First-principles data

PET-OMat-S (machine-learned potential) predicts that Cd2SnGeAs4 in Ama2 has an aggregate shear-wave velocity V_S of 1.859 km s⁻¹ and a Debye temperature from elastic constants of 203.3 K.
DFT (LDA) gives Sc5GaTe4 in I4/m a density of electronic states g(E) within roughly 0.2 eV on either side of the Fermi level of 0.539 states/eV per atom.
DFT-r2SCAN gives Pt4BSi in C2/m a volume of 14.2 A^3/atom.
DFT-r2SCAN gives Fe2CoNiGe8 in Immm a net spin moment of 0.12 Bohr magnetons per atom.
DFT-PBEsol predicts that NpSi3 in P4/mmm (+0.8% biaxial strain in the (001) plane) has a length of lattice vector a of 4.007 Å, a unit-cell parameter c of 3.910 Å, a D_calc of 8.501 g cm⁻³, an average nearest-neighbor distance ⟨d_NN⟩ of 2.799 Å, a minimum distance from Np to its nearest neighbors of 2.799 Å and a longest Np bond length in the first coordination shell of 2.833 Å.
DFT-r2SCAN gives Ta2O5 in Pbam (+1% uniaxial strain along [100]) a longest O bond length in the first coordination shell of 2.049 Å.
DFT-PBEsol predicts that Cs3RbK2As2 in P3m1 (on the lattice of Cs3RbK2Sb2) has a density of electronic states g(E) within roughly 0.2 eV on either side of the Fermi level of 0.787 states/eV per atom.
DFT-PBEsol gives Mo3SiC in Cmcm a volume of 12.8 A^3/atom.
DFT-r2SCAN predicts that Pd2Pt7AuAg in Cm has a density of electronic states g(E) within roughly 0.4 eV on either side of the Fermi level of 1.231 states/eV per atom.
DFT-r2SCAN predicts that GdSbO4 in P2/c (remark: doubtful: it includes the strain energy of another functional's geometry) has an E_f of -2.61 eV/atom.
r2SCANh predicts that Ru4Si3Ge in R3 (+2.4% uniaxial strain along [1-100], other dimensions held) has a calculated lowest direct bandgap of 0.750 eV.
PET-MAD-S 1.6 (machine-learned potential) gives Mg3AlSn4 in Pmmm (remark: without LO-TO splitting) an ω_max(Γ) of 208 cm-1.
rev-vdW-DF2 predicts that H4SnNCl3 in R3 has an elastic tensor component C33 of 15.25 GPa, an elastic tensor component C44 of 9.85 GPa, an isotropic Poisson ratio (VRH) of 0.353, a longitudinal sound speed in the polycrystalline material of 3.083 km s⁻¹, an aggregate shear-wave velocity V_S of 1.468 km s⁻¹ and a Debye temperature from elastic constants of 184.7 K.
PET-OMat-S (machine-learned potential) predicts that PbMg2ZnTe4 in Pmm2 has a volume of 36.2 A^3/atom.
AM05 gives Cd5Pb2Se7 in R3m an effective mass of electrons of 0.20 m₀.
vdW-DF2 predicts that In3Ga5Sb5As3 in Pmm2 (+1.5% biaxial strain in the (100) plane, other dimensions held) has an energy relative to the unstrained structure of 3.598 meV atom⁻¹ and an average in-plane normal stress (+ tensile, − compressive) of 1.176 GPa.
DFT-PBEsol predicts that CrNbF6 in P4/mmm (no spin) has a density of electronic states g(E) within roughly 0.2 eV on either side of the Fermi level of 1.214 states/eV per atom and an E − E(FM start) of 1672 meV per Cr atom.
MS-PBEl predicts that Mn2HfTeO8 in Cmmm has a net spin moment of 0.50 Bohr magnetons per atom.
DFT-r2SCAN gives In7Te10 in R32 a calculated energy gap of 1.34 eV.
DFT-r2SCAN predicts that LaPtAlO6 in P312 has a volume of 12.9 A^3/atom.
PET-OMat-S (machine-learned potential) predicts that α-AgSbS2 in C2/c (started as C2/c) has an E_f of -0.20 eV/atom. In experiments on AgSbS2 (phase not stated), the formation enthalpy is -103 kJ/mol (298 K, EMF).
SevenNet-l3i5 (machine-learned potential) predicts that Cu12In3Sn in P4/mmm (remark: without LO-TO splitting) has an ω_max(Γ) of 192 cm-1.
DFT-HSE06 predicts that CaPtSi3 in Cmmm has a volume of 18.4 A^3/atom.
GFN1-xTB (tight binding) gives Pb3SnSe2Te2 in P4/mmm (+0.75% uniaxial strain along [110]) an energy relative to the unstrained structure of 1.460 meV atom⁻¹ and a uniaxial tensile stress (negative in compression) of 2.271 GPa.
DFT-HSE06 predicts that Mg4Sn3S7 in Imm2 (at 2 GPa) has a longest Mg bond length in the first coordination shell of 2.751 Å and a ΔV/V_0 of -3.023 %.
rVV10 gives C16H4Cl4N4 in P-1 a volume of 12.4 A^3/atom. In experiments on it, the volume is 12.89 Å³/atom (296 K, diffraction).
DFT-PBEsol gives ScInS2 in R-3m (remark: doubtful: the gap is so narrow that the bands may be inverted) a hole effective mass (harmonic mean over directions) of 0.261 m₀.
HSE06+D3 predicts that C4H6O2Se2 in P-1 has a calculated energy gap of 2.88 eV.
PET-MAD-S 1.6 (machine-learned potential) predicts that Si2GeC3 in Cm (+1.6% biaxial strain in the (100) plane) has a volume of 11.2 A^3/atom.
DFT-r2SCAN gives MoWSi4 in P4/nmm (+1% biaxial strain in the (001) plane) an out-of-plane strain ε_⊥ for the (001) orientation of -0.322 %.
DFT-PBEsol gives Ti2Co4GeAl in P4/mmm a reflectivity R(λ = 589 nm) of 55.27 %, a refractive index at 589 nm of 5.068, an optical extinction coefficient at a wavelength of 589 nm of 2.916, a refractive index at 193 nm of 1.641 and an optical extinction coefficient at a wavelength of 193 nm of 2.172.
DFT-HSE06 gives Mn2IrN in P-6m2 (remark: doubtful: a missing or small moment may come from starting with too little spin, or none) a density of electronic states g(E) within roughly 0.2 eV on either side of the Fermi level of 0.704 states/eV per atom and an average Fermi velocity of 3.565 10⁵ m/s.